HfGa2 intermetallic [I41/amd, #141]; DFT (PBE); K0 105 GPa
monoclinic CuF2 [P21/c]; r2SCAN meta-GGA; largest local moment 0.74 Bohr magnetons; spontaneous magnetization 0.00 T; energy by which FM order is favored over the best competing order -27 meV per magnetic atom; vs lab value: ordered moment = 0.75 μB (for Cu, at 1.9 K, by neutron diffraction, on a powder)
ordered FeGa0.5Al1.5 [P4mm, #99]; r2SCAN meta-GGA; shear modulus of elasticity 108 GPa; modulus of elasticity in tension 251 GPa
LuInN2 (lutetium indium nitride) [R-3m, #166]; r2SCAN, on the structure from HSEsol; high-frequency dielectric constant calculated with r2SCAN 7.78
KMnVO4 [Pc]; r2SCAN+U; magnetic moment per atom 0.00 Bohr magnetons per atom
CoBa2SbO6 [C2/m, #12]; r2SCAN meta-GGA; magnetic moment per atom 0.00 Bohr magnetons per atom
BaCaSn intermetallic [Pnma, #62]; r2SCAN meta-GGA; volume 38.1 Å3/atom
LiBH4 [P42/nmc]; r2SCAN meta-GGA; electronic contribution to the dielectric constant from r2SCAN 2.69
MoSCl [P-1], gap: HSE06, wavelength: 589, thickness: 500; an independent-particle absorption spectrum (r2SCAN, shifted to HSE06's gap); calculated absorption onset relative to the band gap 0.41 eV; difference in optical absorption threshold between polarizations 0.49 eV; α(589 nm) 11.15 per μm; theoretical maximum solar cell efficiency for a film 500 nm thick 20.2 %; refractive index at 589 nm 3.67; birefringence at a wavelength of 589 nm 1.670
SrMg2N2 (strontium magnesium nitride) [P-3m1, #164]; HSE06 hybrid DFT; calculated lowest direct bandgap 2.91 eV
Ca2TiO4 (calcium titanium oxide) [Pnma, #62], (1 2 0) face; r2SCAN meta-GGA; surface energy γ 1.12 J m-2
KSmPdO3 (potassium samarium palladium oxide) [C2/m, #12]; the free ion's multiplets; 300 K effective moment of the f-block ion in the free-ion limit 1.6 Bohr magnetons